DFT results

compound; space group; system; experiment; method; remark; result
rock-salt LaSe; Fm-3m; -; volume = 27.60 Å³/atom (diffraction); DFT (r2SCAN); -; average volume per atom 28 Å^3/atom
ScInGa2O6; R3; -; -; HSE03; -; computed direct gap E_g,dir 3.967 eV
GaAl3P2As2; R3m; -; -; DFT (PBEsol); -; effective mass of electrons 0.33 m_0
KScSTe; Pmm2; -; -; PET-OMAD-S (machine-learned potential); -; lowest optical phonon frequency at Γ (imaginary shown as negative) 27.74 cm-1
InGaN2; P4/mmm; at 10 GPa; -; DFT (PBEsol); -; relative volume variation -4.554 %
HfZrTi2O8; Pm; +1% uniaxial strain along [001]; -; DFT (PBEsol); -; "strain energy per atom 0.223 meV atom⁻¹; longitudinal stress in uniaxial tension (+) or compression (−) 0.415 GPa"
MnSi; P213; on the lattice of RhSi; -; DFT (PBE); -; lowest optical phonon frequency at Γ (imaginary shown as negative) 167.3 cm-1
HfSe2; -; sheet, +0.8% uniaxial strain in its plane, at right angles to a shortest lattice vector; -; HSE06@PBE; -; ionisation energy 5.8 eV
VNbO4; P-4m2; -; -; HSE03; -; largest on-site spin moment 1.536 μB
RbNaO8I2; R3m; -; -; optB86b-vdW; -; computed band gap E_g 2.3 eV
HfTiO4; C2/m; -; HfTiO4 (Pbcn): density = 7.21 g/cm³; DFT (PBE); -; "cell parameter a 10.94 Å; lattice constant b 3.945 Å; unit cell dimension c 7.733 Å; density 6.172 g/cm³; average nearest-neighbor distance 1.959 Å; β angle of the conventional unit cell 110.5 °"
Ga2PSb; R3m; -; -; revTPSS; -; average volume per atom 24 Å^3/atom
Sr2ZrSnO6; P4/mbm; -; -; DFT (PBE); doubtful; directional harmonic mean hole mass ⟨1/m_h*⟩⁻¹ 2.354 m_0
TeSe5; C2; -; -; PBEsol+D3; doubtful: it includes the strain energy of another functional's geometry; enthalpy of formation 0.0 eV per atom
CuScF4; R-3m; -; -; DFT (r2SCAN); doubtful: it includes the strain energy of another functional's geometry; enthalpy of formation -3.1 eV per atom
cubic perovskite PbMoO3; Pm-3m; -; -; DFT (PBEsol); -; lowest optical phonon frequency at Γ (imaginary shown as negative) 45.97 cm-1
SbSCl; Pnma; -; -; r2SCAN+D3(BJ); -; effective mass of electrons 0.66 m_0
Na2NBr; P-6m2; -; -; DFT (r2SCAN); -; average volume per atom 20 Å^3/atom
TiO2; R-3m; -; TiO2 (P42/mnm): volume = 10.41 Å³/atom (diffraction); DFT (r2SCAN); -; average volume per atom 24 Å^3/atom
Fe5Pt2Ni4Ag; Pmm2; +1.5% shear strain between [010] and [001]; -; TPSS; -; "DOS within ~0.4 eV of E_F 0.770 states/eV per atom; spin polarization ratio near the Fermi energy -49.42 %; largest on-site spin moment 2.846 μB"
Pb2ZrHfO6; Pmm2; +1% biaxial strain in the (001) plane; -; HSE06@PBE; -; computed band gap E_g 3.2 eV
TiCoNiSi6; P3m1; +2% uniaxial strain along [11-20], other dimensions held; -; DFT (PBE); -; "DOS within ~0.2 eV of E_F 0.275 states/eV per atom; strain energy per atom 3.741 meV atom⁻¹; longitudinal stress in uniaxial tension (+) or compression (−) 4.385 GPa"
CuMnO2; P-1; +4.5% biaxial strain in the (001) plane; unstrained CuMnO2 (triclinic, magnetically ordered, P-1): ordered moment = 3.05 μB (powder, for Mn, earlier neutron diffraction); optB88-vdW; -; largest on-site spin moment 3.575 μB
Li6PBi; P-6m2; -1.5% biaxial strain in the (0001) plane; -; PET-OMAD-S (machine-learned potential); without LO-TO splitting; highest phonon wavenumber at q = 0 (without LO–TO splitting) 481 cm-1